Calculated properties

MnTlAgTe2 (F222, No. 22), at a pressure of 2 GPa by MACE-MPA-0 (machine-learned potential) → average volume per atom 27.5 A^3/atom
Al3Ga3In2As8 (P3m1, No. 156), -1.6% biaxial strain parallel to (10-10) by hybrid DFT (HSE06) → average volume per atom 23.7 A^3/atom
IrTaGe (P4/nmm, No. 129) by DFT (PBEsol) → average volume per atom 18.7 A^3/atom
Pt8Ti (I4/mmm, No. 139) by GFN1-xTB (tight binding) → average volume per atom 16.8 A^3/atom [experimental value: volume = 14.96 Å³/atom (diffraction)]
HfPb2O4 (I4/mmm, No. 139), at a pressure of 15 GPa by DFT (r2SCAN) → average volume per atom 14.1 A^3/atom
InAlMn2N (P4/mmm, No. 123) by SevenNet-l3i5 (machine-learned potential) → average volume per atom 12.4 A^3/atom
BaCuSO (Pmmm), -0.75% uniaxial strain along [001] by r2SCAN+D3(BJ)-ATM → average volume per atom 19.9 A^3/atom
WMo3Mg4N8 (Imm2, No. 44), -1% biaxial strain parallel to (001) by MACE-MPA-0 (machine-learned potential) → average volume per atom 10.0 A^3/atom
HNiS2 (Pmn2_1, No. 31) by rev-vdW-DF2 → average volume per atom 14.4 A^3/atom
MgFe2MnN (P4/mmm, No. 123), +2% biaxial strain parallel to (001) by MACE-MPA-0 (machine-learned potential) → average volume per atom 11.9 A^3/atom
V3Mg2O8 (C2/m, No. 12), +3% biaxial strain parallel to (001) by DFT (PBEsol) → average volume per atom 10.5 A^3/atom
Ta2W3Ti2 (R-3m) by PET-OMat-S (machine-learned potential) → average volume per atom 16.8 A^3/atom